## Zn2Na2Si2O7 (C2221)
hybrid DFT (HSE06) results
computed energy band gap: 5.2 eV

## Ga3Ca3N5 (P-1)
hybrid DFT (HSE06) results
computed energy band gap: 2.9 eV

## SnMg2GeN4 (Pc)
an optimally tuned hybrid with spin-orbit coupling results
computed energy band gap: 3.4 eV

## hieratite (K2SiF6)
hybrid DFT (HSE06) results
computed energy band gap: 9.9 eV
experiment: optical gap 9.6 eV (powder, 7.3 K, exciton peak in synchrotron VUV luminescence excitation spectrum)

## LiNaS (P4/nmm)
hybrid DFT (HSE06) results
computed energy band gap: 4.2 eV

## SnRb2Te5 (I4/mcm)
DD-r2SCANH with spin-orbit coupling results
computed energy band gap: 1.0 eV

## vacancy-ordered double perovskite Cs2SnCl6 (Fm-3m)
hybrid DFT (HSE06) results
computed energy band gap: 3.9 eV
experiment: band gap 3.9 eV (vacancy-ordered double perovskite)

## FeZnLuO4 (C2/m)
hybrid DFT (HSE06) results
computed energy band gap: 3.5 eV

## Cr2P3O11 (C2/c)
hybrid DFT (HSE06) results
computed energy band gap: 0.5 eV

## Ca3P2 (P-3m1)
hybrid DFT (HSE06) results
computed energy band gap: 2.1 eV

## Zr2Ge (I4/mcm)
hybrid DFT (HSE06) results
computed energy band gap: 0.0 eV

## ordered Ta0.5Nb0.5O2 (C2/m)
hybrid DFT (HSE06) results
computed energy band gap: 0.6 eV

## MgAl2SiN4 (I-42m)
hybrid DFT (HSE06) results
computed energy band gap: 4.5 eV

## SnNa4O3 (Cc)
hybrid DFT (HSE06) results
computed energy band gap: 2.6 eV

## Na3BiO4 (P2/c)
hybrid DFT (HSE06) results
computed energy band gap: 2.6 eV
experiment: band gap 2.61 eV (monoclinic, powder)

## Sb2Se (P-3m1)
hybrid DFT (HSE06) results
computed energy band gap: 0.0 eV

## GaInZnO4 (R3m)
hybrid DFT (HSE06) results
computed energy band gap: 3.0 eV
experiment: GaInZnO4 (R-3m): band gap 3.27 eV (powder, optical gap)

## V2CrRbO7 (P2/c)
hybrid DFT (HSE06) results
computed energy band gap: 3.1 eV

## Pd3SrO4 (Pm-3n)
r2SCAN+rVV10 results
computed energy band gap: 0.0 eV
experiment: band gap 0.22 eV (cubic NaPt3O4-type, ceramic, transport measurements)

## LiUO2(PO4)·4H2O (P4/n)
hybrid DFT (HSE06) results
computed energy band gap: 4.9 eV

## ordered PbSe0.75S0.25 (P4/mmm)
r2SCAN+rVV10 results
computed energy band gap: 0.5 eV

## Sn4Pd15V (P4/mmm)
DFT (r2SCAN) results
computed energy band gap: 0.0 eV

## Al2ZnSe2S2 (Imma)
DFT (r2SCAN) results
computed energy band gap: 2.1 eV

## Mo3Na2Te3O16 (C2)
DFT (r2SCAN) results
computed energy band gap: 2.8 eV
experiment: band gap 2.95 eV